Calculated properties

Q: What does HSE06 give for the vacancy–vacancy complex (Va_In–Va_O) in indium gallium zinc oxide in P2/m (an ordered alloy) (remark: the host may rearrange around v_In–v_O(+2); a lower state of v_In–v_O(+2) may be missing; the host may rearrange around v_In(0))?
A: The binding energy of the complex (EF at the VBM, > 0 is attractive) is 1.16 eV.

Q: What does r²SCAN+rVV10 give for the (001) face of ordered Cs₀.₄Li₀.₆I in C2/m (terminated by half a plane of Li, with I beneath)?
A: The tensile surface stress τ averaged over in-plane directions is -0.1 N/m.

Task: estimate the r²SCAN with HSE06 band edges result for a vacant scandium site in Ga5 O12 Sc3 in Ia3̄d (in the growth that favours it most).
Answer: defect formation energy at the valence band maximum (q = +3) 2.92 eV, defect formation energy at the valence band maximum (q = +1) 4.61 eV, defect formation energy at the valence band maximum (q = -1) 6.93 eV, defect formation energy at the valence band maximum (q = -2) 8.30 eV and defect formation energy at the valence band maximum (q = -3) 10.16 eV

Task: estimate the r²SCAN result for D019 WIr₃ in P6₃/mmc.
Answer: V/N 14.4 Å³/atom
Experiment gives it a volume of 14.35 Å³/atom (diffraction).